Cu2V1.5As0.5O7 (space group C2/c, No. 15), random mixed crystal
functional: DFT-r2SCAN
volume: 13.2 Å³ per atom

AsCdCs (space group P4/nmm, No. 129)
functional: r2SCAN+rVV10
volume: 30.8 Å³ per atom

LaLuxSc1−xO3 (x = 0.25) (space group Pnma, No. 62), random mixed crystal
functional: DFT-r2SCAN
volume: 13.7 Å³ per atom

SnxSi1−xO2 (x = 0.619) (space group P4_2/mnm, No. 136), random mixed crystal
functional: DFT-r2SCAN
volume: 10.4 Å³ per atom

GaxRu1−xP (x = 0.933) (space group F-43m, No. 216), random mixed crystal
functional: DFT-r2SCAN
volume: 20.1 Å³ per atom

Ag2MnO8SrV2 (space group C2/c, No. 15)
functional: r2SCAN+U
volume: 13.5 Å³ per atom
lab value: volume = 13.45 Å³/atom (diffraction)

Sr0.7Ba2.3V2O8 (space group R-3m, No. 166), random mixed crystal
functional: DFT-r2SCAN
volume: 15.5 Å³ per atom

HfxTi1−xS3 (x = 0.233) (space group P2_1/m, No. 11), random mixed crystal
functional: r2SCAN+rVV10
volume: 19.1 Å³ per atom

VxZr1−xN (x = 0.75) (space group Fm-3m, No. 225), random mixed crystal
functional: DFT-r2SCAN
volume: 9.9 Å³ per atom

YxSr1−xSi (x = 0.5) (space group Cmcm, No. 63), random mixed crystal
functional: DFT-r2SCAN
volume: 24.4 Å³ per atom

Y2Sc2Ir7Ge6 (space group Im-3m, No. 229), random mixed crystal
functional: DFT-r2SCAN
volume: 16.5 Å³ per atom

Ge2LaRh (space group Cmcm, No. 63)
functional: DFT-r2SCAN
volume: 20.7 Å³ per atom

Cu0.375Ag0.625AlTe2 (space group I-42d), random alloy
functional: r2SCAN+rVV10
volume: 29.0 Å³ per atom

ZrIr0.75Pd0.25Ge (space group Pnma), random alloy
functional: DFT-r2SCAN
volume: 16.9 Å³ per atom

HgxMg1−xS (x = 0.255) (space group F-43m, No. 216), random mixed crystal
functional: r2SCAN+rVV10
volume: 23.2 Å³ per atom

AlxB1−xN (x = 0.633) (space group P6_3mc, No. 186), random mixed crystal
functional: DFT-r2SCAN
volume: 8.7 Å³ per atom

LaxY1−xVO3 (x = 0.5) (space group P2_1/c, No. 14), random mixed crystal
functional: r2SCAN+U
volume: 11.8 Å³ per atom

CuO8P2Sr2 (space group C2/m, No. 12)
functional: DFT-r2SCAN
volume: 14.2 Å³ per atom

Cr1.5Fe1.5C (space group Pnma, No. 62), random mixed crystal
functional: DFT-r2SCAN
volume: 9.7 Å³ per atom

Sr2V0.5Fe0.5O4 (space group I4/mmm, No. 139), random mixed crystal
functional: r2SCAN+U
volume: 13.5 Å³ per atom

Ti5Si2C3 (space group R-3m)
functional: DFT-r2SCAN
volume: 12.3 Å³ per atom

Hf3ScSe8 (space group C2/m, No. 12)
functional: r2SCAN+rVV10
volume: 25.4 Å³ per atom

kappa-Al2O3
functional: DFT-r2SCAN
volume: 9.0 Å³ per atom
lab value: volume = 9.03 Å³/atom (diffraction)

Bi0.429Sb3.571GeTe7 (space group P-3m1, No. 164), random mixed crystal
functional: r2SCAN+rVV10
volume: 31.9 Å³ per atom